We ran DFT-PBEsol on monoclinic GaTe [C2/m] (remark: without LO-TO splitting) and found that its top optical phonon is 278 cm⁻¹. Experimentally, it has a highest zone-centre phonon of 284 cm⁻¹ (Raman scattering).

We ran HSEsol on K2ZnSn2Se6 [P4/ncc, tetragonal] and found that its lattice constant a is 8.182 Å and its lattice constant c is 19.483 Å. As measured, it has a = 8.151, c = 19.57 Å (293 K, diffraction).

We ran vdW-DF3-opt2 on beta-NaBH$_{4}$ [P4$_{2}$/nmc] (remark: in the model cell's axes, which needn't be the real crystal's) and found that its elastic constant C11 is 44.3 GPa, its elastic constant C12 is 9.1 GPa, its elastic constant C13 is 11.7 GPa, its elastic constant C33 is 49.3 GPa, its elastic constant C44 is 9.5 GPa and its elastic constant C66 is 9.4 GPa.

We ran DFT (LDA) on zinc-blende CuCl [F-43m] and found that its electronic permittivity is 5.63. Measurements on it find an electronic permittivity of 3.57 (zincblende).

We ran HSEsol on TiAg$_{2}$Cs$_{2}$S$_{4}$ [P4$_{2}$/mcm] and found that its calculated band gap is 2.30 eV. Experiment gives it a band gap of 2.44 eV (optical absorption).

We ran r²SCAN+rVV10 on Ti$_{2}$Sm$_{2}$O$_{5}$S$_{2}$ [I4/mmm] and found that its volume is 15.2 Å³ per atom. In experiments on it, the volume is 15.22 Å³/atom (diffraction).

When Co$_{3}$YB$_{2}$ [P6/mmm] is calculated with PBE+D3, the net moment is 0.00 μB per atom.

We ran DFT-PBEsol on CeB$_{6}$ [Pm$\bar{3}$m] and found that its bulk modulus is 179 GPa. Experiment gives it a bulk modulus of 168 GPa (200 K, from elastic constants).

When BiAgCs$_{2}$Cl$_{6}$ double perovskite [Fm$\bar{3}$m] is calculated with vdW-DF3-opt2, the volume is 30.9 Å³ per atom. In experiments on it, the volume is 31.43 Å³/atom (293 K, diffraction).

We ran DFT-PBE on ZrAu2 [I4/mmm] and found that its net moment is 0.00 μB per atom.

When C15 Co$_{2}$Ta is calculated with r²SCAN+D3, the lattice constant a is 6.724 Å. When Co2Ta (Fd-3m) is measured, a = 6.752 Å (C15).

When InGdBa$_{2}$Se$_{5}$ [Cmc2$_{1}$] is calculated with HSEsol (remark: in its own antiferromagnetic order), the net moment is 0.00 μB per atom.